According to a learned potential, on slabs that it relaxed and DFT didn't, orthorhombic LaNiSn2 [#63] has a Wulff-averaged surface energy from slabs optimized by a machine learning interatomic potential without DFT relaxation of 1.14 J m⁻², a Wulff area fraction of the main facet family from slabs relaxed with a machine-learning potential but not with DFT of 48 %, a Wulff shape flatness (MLIP-relaxed slabs, no DFT relaxation) of 1.01, a Wulff shape elongation (MLIP-relaxed slabs, no DFT relaxation) of 1.14 and a Wulff particle sphericity Ψ (surface slabs relaxed by a machine-learning force field, not DFT) of 0.95.
At the r2SCAN+D4 level, orthorhombic germanium(II) telluride [#62] shows an enthalpy of formation of -0.02 eV/atom. In experiments on GeTe (R3m), the formation enthalpy is -7.8 kcal/mol (298 K).
According to HSE, cubic double perovskite Sr2AlSbO6 has a calculated electronic band gap of 4.10 eV.
At the VASP (PBEsol with hybrid band edges) level, sodium-doped Cu2O with a dopant concentration of 10^19.8 cm⁻³, annealed at 650 °C after growth at 1100 °C, an anion share of 1 and a hydrogen partial pressure of 10^−2 bar (remark: hydrogen from H2 or its compound with the anion, whichever gives it the lower chemical potential) shows an acceptor energy level of 0.145 eV.
According to r2SCAN+rVV10, triclinic RhSbF8 [#2] has a mass density of 4.63 g/cm³ and an energy of cohesion of 3.75 eV/atom.
At the HSE06+D3 level, orthorhombic indium oxide iodide [#59] shows a calculated electronic band gap of 2.21 eV.
According to r2SCAN+rVV10, orthorhombic niobium dioxide fluoride [#38] has a magnetic moment of 0.00 μB per atom.
At the vdW-DF3-opt2 level, the (1 0 -1) face of monoclinic Bi2InS4Cl [#12] shows a surface energy per unit area of 0.29 J m⁻².
At the r²SCAN level, orthorhombic Sr3O(CO4) [#62] shows a volume per atom of 13.3 Å³/atom.
According to r²SCAN, orthorhombic Ra2Rh5B4 [#69] has an enthalpy of formation of -0.41 eV/atom.
According to r²SCAN, HfO2: monoclinic HfO2 with 1 C and 1 F added, and 3 O removed, in charge state −1, structure b04db1 has a ΔE vs. initial structure of -0.71 eV.
At the r²SCAN level, NaLuO2 [I41/amd] shows a volume per atom of 12.7 Å³/atom.
According to r2SCAN with broken-symmetry determinants, the neutral OV center in 3C-SiC with a back C atom under (+1.4, +1.4, −0.6)% strain has an E_singlet − E_triplet of 0.10 eV.
According to GGA-PBE, orthorhombic BaYPb [#62] has a largest site-resolved magnetic moment of 0.30 μ_B, a J_s of 0.10 T, an absolute value of the spin polarization at E_F of 77 % and a magnetic energy difference ΔE = E_other − E_FM (lowest-energy other order) of 21 meV per magnetic atom.
According to r2SCANh, orthorhombic AgPaTe3 [#63] has a calculated min. direct gap of 0.36 eV and a mass density of 8.03 g/cm³.
According to HSE, Li3AuRe4O8F16 [Pmm2] has a calculated electronic band gap of 1.82 eV.
At the VASP (PBEsol with hybrid band edges) level, GaAs with a GaP content of 10% and beryllium doping of 10^16.2 cm⁻³, for a growth temperature of 800 °C and an anion share of 0.5 shows a log₁₀ of the free-hole density n_h in cm⁻³ of 16.19, a log₁₀ of the charge carried by compensating defects in e per cm³ of 13.71, a log₁₀ solid solubility (cm⁻³) of 19.98 and a supersaturation expressed as a chemical potential difference of -1.44 eV.
According to CCSD(T) embedded in MP2, AsH3 on a Ge–Ge dimer of Si(100) at −2% strain has an intact-molecule binding energy E_b of 0.643 eV, a hydrogen migration barrier of 0.578 eV, a binding energy of the dissociated molecule of 2.35 eV and an energy gain upon dissociation of 1.70 eV.
According to optB86b-vdW, rhombohedral GaAlPSe [#160] has an energy relative to the most stable decomposition products of 5 meV atom⁻¹.
According to r²SCAN, rhombohedral dysprosium orthoaluminate [#167] has a volume per atom of 10.1 Å³/atom.
At the HSE level, rhombohedral Li2HfBr6 [#148] shows a calculated electronic band gap of 4.34 eV.
At the r²SCAN level, wurtzite cuprous hydride shows a mass density of 6.81 g/cm³, an energy relative to the most stable decomposition products of 116 meV atom⁻¹ and an energy of cohesion of 3.00 eV/atom. As measured, CuH (P63mc) has a density of 6.38 g/cm³ (298 K).
At the DFT code (PBEsol) level, the silicon (001) surface with an additional 1 nitrogen and 3 oxygen atoms (geometry 85190f) shows a ΔE vs. initial structure of -0.01 eV.
According to derived from our DFT code (HSE06), and from an estimate of Ce³⁺'s light (PBEsol ΔSCF and a learned potential's force constants, scaled to measurement), orthorhombic perovskite caesium calcium iodide has an E_g − estimated E_em(Ce³⁺) of 1.89 eV.
According to GGA-PBE, orthorhombic Li2BaLaGe3 [#63] has a calculated electronic band gap of 0.00 eV.
According to r2SCAN+rVV10, triclinic RuMo2Se4 [#2] has a magnetic moment of 0.00 μB per atom.
At the r2SCAN+D4 with independent particles and HSE06's gap, at 589 nm level, tetragonal LaBi2O4I [#123] (gap: HSE06, wavelength: 589, thickness: 500) shows a refractive index at 589 nm (for photon energies below the direct gap) of 2.60 and a birefringence at 589 nm (if below the direct band gap) of 0.220.
According to HSE, Ca3PCl3 [Pm-3m] has a calculated min. direct gap of 2.75 eV.
At the VASP (PBEsol with hybrid band edges) level, zinc-doped GaSb with a dopant concentration of 10^19.9 cm⁻³, annealed at 400 °C after growth at 700 °C, an anion share of 0.65 and a hydrogen partial pressure of 10^−1 bar shows a log₁₀ of the free-hole density n_h in cm⁻³ of 19.90, an acceptor energy level of 0.0107 eV and a supersaturation expressed as a chemical potential difference of -0.277 eV.
At the HSE level, trigonal PbCd2F6 [#162] shows a calculated electronic band gap of 4.82 eV.
At the r2SCAN+rVV10 level, orthorhombic CsAgBr2 [#63] shows a magnetic moment of 0.00 μB per atom.
At the B3LYP-D3(BJ) level, N,N-dimethylaminodimethylsilane (DMADMS) at a process temperature of 150 °C shows a reaction energy ΔE on oxide of -0.77 eV.